DFT results

## TiS<sub>2</sub>, In incorporated on the Ti sublattice in a sheet, 1 in 12
DFT (PBE) results
calculated E<sub>gap</sub> (HOMO-LUMO): 0.000 eV

## ScInSi2O7 (space group C2), Zn substituting for In, 1 in 4
DFT (PBEsol) results
lattice parameter a: 6.516 Å
unit-cell parameter b: 8.566 Å
lattice constant c: 4.721 Å
average distance from the dopant site to its 6 nearest neighbors: 2.143 Å
relative change in volume per atom: -0.693 %

## Heusler MnRh<sub>2</sub>Sn (space group Fm-3m), (110) surface, 4.4 Å film
DFT (LDA) results
remark: doubtful: it includes the strain energy of another functional's geometry
surface energy per unit area: 1.82 J/m2

## InGa3Al2N6 (space group P3m1), neutral H interstitial, 36-atom cell
WC results
calculated largest eigenvalue gap in the neighborhood of the Fermi level: 1.078 eV
calculated E<sub>gap</sub> (HOMO-LUMO): 0.000 eV

## Mg8ZnCdO10 (space group P2/m)
DFT (PBE) results
average volume per atom: 10.1 A^3/atom

## ordered Mg<sub>0.75</sub>Zn<sub>0.25</sub>Se (space group Cmmm), Sb incorporated on the Mg sublattice (site 2 of 2), 1 in 12
DFT (LDA) results
calculated largest eigenvalue gap in the neighborhood of the Fermi level: 0.433 eV
calculated E<sub>gap</sub> (HOMO-LUMO): 0.000 eV

## Nb<sub>2</sub>C (space group Pnma), neutral Nb vacancy (site 1 of 2), 24-atom cell, C-rich
MACE-MPA-0 (machine-learned potential) results
formation energy: 3.19 eV

## monoclinic In<sub>2</sub>Ge<sub>2</sub>O<sub>7</sub>
SevenNet-l3i5+D3(BJ) (machine-learned potential) results
average volume per atom: 13.3 A^3/atom
expt.: volume = 12.54 Å³/atom (diffraction)

## BSbO<sub>4</sub> (space group I4<sub>1</sub>/amd), (110) surface, 4.4 Å film
HSE06@PBE results
conduction band minimum below the vacuum level: 6.15 eV

## ordered Cd<sub>0.6</sub>Hg<sub>0.2</sub>Mg<sub>0.1</sub>Zn<sub>0.1</sub>Se (space group P1)
DFT (PBE) results
remark: doubtful: it includes the strain energy of another functional's geometry
energy relative to the composition-weighted average of Cd<sub>3</sub>HgZnSe<sub>5</sub> and Cd<sub>3</sub>HgMgSe<sub>5</sub> in their Cm forms: 0.006 meV/atom

## L12 Pd3Fe (space group Pm-3m), (111) surface, 11.0 Å film
DFT (PBEsol) results
mean nearest-neighbour distance: 2.633 Å
separation of the film's two opposite outermost atomic planes: 8.848 Å
smallest interatomic separation: 2.603 Å

## rhombohedral BiAlO<sub>3</sub>, (11-20) surface, 8.1 Å film
DFT (PBEsol) results
remark: doubtful: it includes the strain energy of another functional's geometry
surface energy per unit area: 1.57 J/m2

## L11 CoPt, (11-20) surface, 8.0 Å film
DFT (PBEsol) results
surface energy per unit area: 2.42 J/m2

## LiZn<sub>3</sub> (space group P6<sub>3</sub>/mmc), (0001) surface, 4.3 Å film
DFT (PBEsol) results
work function φ: 3.79 eV

## corundum-type Ti<sub>2</sub>O<sub>3</sub> (space group R-3c), (10-11) surface, 4.2 Å film
MACE-MPA-0 (machine-learned potential) results
surface energy per unit area: 1.23 J/m2

## GaAl<sub>2</sub> (space group C2/c), neutral Al vacancy (site 2 of 2), 36-atom cell
DFT (PBEsol) results
average outward displacement of the defect's nearest neighbors: -0.056 Å
largest host-atom relaxation distance: 0.150 Å